C5H3CoN8NaO2 (C2/c): calculated and measured properties

Volume. Calculations give 11.52 Å³/atom with r²SCAN+rVV10. Measurements give 12.08 Å³/atom (293 K, diffraction).